Simulation summary

compound, symmetry, case, experiment, method, remark, atomic volume [Å^3/atom]
cubic SrSi₂, -, -, volume 23.04 Å³/atom (diffraction), PBE, -, 23.5
ordered GaP₀.₂Sb₀.₈, R3m, -, -, PET-OMAD-S (machine-learned potential), -, 26.7
ordered Al₀.₇₅In₀.₂₅P, Amm2, +1.5% uniaxial strain along [100], -, AM05, -, 22.1
Bi2 In3 Sb1, Pmm2, -1% biaxial strain in the (001) plane, -, PBEsol, -, 28.5
Hf2RuNi, P4/mmm, +1% biaxial strain in the (001) plane, -, PET-OMAD-S (machine-learned potential), -, 16.3
SnGe, P3m1, -, -, r2SCAN, -, 28.9
Al1 In1 N4 Y2, P3m1, -, -, PW91, -, 15.8
C4 Nb3 Ta3 Ti2, P3m1, -1.5% uniaxial strain along [0001], -, r2SCAN, -, 13.6
YScSi2O7, C2, -, -, PBE, -, 12.5
ZrSi2N4, Pm, +2% uniaxial strain along [100], -, r2SCAN, -, 12.3
ordered CdS₀.₅Se₀.₅, P3m1, +3% uniaxial strain along [0001], -, PET-MAD-S 1.6 (machine-learned potential), -, 27.3
ordered W₀.₅Mo₀.₅Se₃, P4/mmm, at 4 GPa, -, PET-OMAD-S (machine-learned potential), -, 27.8
C3 Nb1 Ta1 W1, P3m1, -, -, r2SCAN, -, 10.9
Bi1 K1 La1 O6 Ti1, F4̄3m, -, -, PBEsol, -, 13.7
stannite CuZn₂InSe₄, -, -, -, r2SCAN, -, 23.6
Sc2Ge2Te5, P-3m1, -2.4% uniaxial strain along [0001], -, rev-vdW-DF2, -, 28.2
ordered Hg₀.₈Zn₀.₂Se, R3m, -, -, LAK, -, 29.9
Al1 Ga1 In1 P3, Imm2, +1.5% biaxial strain in the (001) plane, -, MACE-MPA-0 (machine-learned potential), -, 22.9
periclase (MgO), -, -, "volume 9.34 Å³/atom (300 K, diffraction)", r²SCAN+D3(BJ)-ATM, -, 9.2
Al1 B2, P6/mmm, -3% biaxial strain in the (0001) plane, -, MACE-MPA-0 (machine-learned potential), -, 8.1
Al4 Ni3 Pt1, R3, -, -, PBE, -, 13.1
rock-salt ScN, Fm-3m, +1% uniaxial strain along [001], unstrained ScN (Fm-3m): volume 11.46 Å³/atom (diffraction), AM05, -, 11.2
F8 Ge1 Sn1 Sr2, P4mm, -, -, r²SCAN+rVV10, -, 14.7
ordered CdS₀.₆Se₀.₄, R3m, -1.5% biaxial strain in the (11-20) plane, -, PET-MAD-S 1.6 (machine-learned potential), -, 26.3
ordered Rb₀.₅K₀.₅Cl, P4/mmm, -0.8% uniaxial strain along [001], -, PBE+SOC, -, 29.6
Hf2 O8 Ti1 Zr1, I4̄2m, -, -, PET-OMAD-S (machine-learned potential), -, 10.8
C5 Ti8, R3̄m, +1.5% biaxial strain in the (0001) plane, -, PBEsol, -, 12.3
Ag1 Au1 Sb4 Sm2, P4̄m2, -, -, PBEsol, not the ground state, 24.2
Mg2CdAsP, Pmm2, -, -, PET-OMAD-S (machine-learned potential), -, 20.3
rock-salt CsH, -, -, volume 32.40 Å³/atom (diffraction), r2SCAN, -, 32.5
Sc4InN5, I4/mmm, -, -, PET-OMAD-S (machine-learned potential), -, 11.4
Co1 Cu2 Ni4 Pt1, P3m1, -, -, CHGNet 0.3.0 (machine-learned potential), -, 11.9